DFT results

When ScVO4 (I41/amd) at ambient pressure is measured, the volume is 11.79 Å³/atom (296 K, diffraction). When zircon-type ScVO4 [I41/amd] (at 6 GPa) is calculated with MS-PBEl, the V/N is 11.7 Å3/atom.
When SrCa2Zn2 [Cmmm] is calculated with MACE-MPA-0 (machine-learned potential), the Hill shear modulus is 12.58 GPa, the aggregate Young's modulus Y (VRH) is 32.22 GPa, the Poisson's ratio ν<sub>H</sub> in the Hill approximation is 0.281, the polycrystalline longitudinal sound velocity is 3.634 km/s, the polycrystalline shear wave velocity is 2.005 km/s and the Debye characteristic temperature from elastic data is 210.2 K.
We ran MS0 on CaAg<sub>2</sub>GeS<sub>4</sub> [I222] (+1.5% uniaxial strain along [100], other dimensions held) and found that its ΔE vs. the undeformed cell is 1.357 meV per atom and its uniaxial stress σ (positive in tension) is 1.465 GPa.
When Ba<sub>4</sub>SiP [P4/mmm] is calculated with PBEsol, the ρλ perpendicular to the c-axis is 35.01 10⁻¹⁶ Ω m², the ρλ figure of merit for c-axis transport is 36.54 10⁻¹⁶ Ω m², the Poisson's ratio ν<sub>H</sub> in the Hill approximation is 0.337, the polycrystalline longitudinal sound velocity is 3.038 km/s, the polycrystalline shear wave velocity is 1.505 km/s and the Debye characteristic temperature from elastic data is 149.7 K.
When Pd<sub>2</sub>MgCu<sub>3</sub> [P4/mmm] is calculated with PBEsol, the V/N is 13.5 Å3/atom.
We ran r2SCAN on Pb<sub>2</sub>Be<sub>2</sub>SSe<sub>3</sub> [P3m1] and found that its lowest Γ-point phonon frequency excluding acoustic modes (imaginary reported as negative) is -25.34 cm^-1.
When Ta<sub>2</sub>Co [I4/mcm] (-3% biaxial strain in the (001) plane, other dimensions held) is calculated with r²SCAN+SOC, the density of states within about 0.2 eV of the Fermi energy is 0.750 states/eV per atom, the ΔE vs. the undeformed cell is 52.25 meV per atom and the mean in-plane stress σ<sub>∥</sub> (positive = tensile) is -19.49 GPa.
When GaAl<sub>3</sub>As<sub>2</sub>PSb [Pm] is calculated with r2SCAN, the V/N is 23.8 Å3/atom.
We ran r²SCAN+D3(BJ) on Al3InSe8 [Cm] (remark: doubtful: the cell and its end members may not have kept one structure) and found that its mixing energy relative to InSe<sub>2</sub> and AlSe<sub>2</sub> in the C2/m structure is 18.87 meV per atom.
When Hf<sub>2</sub>TaNbC<sub>4</sub> [Pmm2] is calculated with HSE06, the density of states within about 0.2 eV of the Fermi energy is 0.237 states/eV per atom.
When As<sub>2</sub>Sb<sub>2</sub>S<sub>3</sub>Se<sub>3</sub> [R3m] is calculated with DD-RSH-CAM, the computed electronic band gap is 0.64 eV.
Measurements on unstrained MgTa2O6 (P42/mnm) find a volume of 11.38 Å³/atom (diffraction). When MgTa2O6 [P42/mnm] (+1.6% uniaxial strain along [110]) is calculated with HSE06, the V/N is 11.5 Å3/atom.
We ran LDA on Mg2Sb3As [C2] and found that its E<sub>f</sub> is -0.19 eV/atom.
When Ti<sub>3</sub>Mo<sub>2</sub>Cu [P4/mmm] is calculated with EAM (force field), the elastic tensor component C<sub>44</sub> is 87.25 GPa, the Poisson's ratio ν<sub>H</sub> in the Hill approximation is 0.300, the polycrystalline longitudinal sound velocity is 5.844 km/s, the polycrystalline shear wave velocity is 3.121 km/s and the Debye characteristic temperature from elastic data is 412.0 K.
We ran SevenNet-0 (machine-learned potential) on Ti<sub>4</sub>CuGaC<sub>2</sub> [P-6m2] and found that its lowest Γ-point phonon frequency excluding acoustic modes (imaginary reported as negative) is 74.15 cm^-1.
We ran LDA on NaLiH<sub>4</sub>O<sub>2</sub>BrI [Pm] (at 2 GPa) (remark: without LO-TO splitting) and found that its maximum zone-center phonon frequency (no LO-TO splitting) is 3301 cm^-1.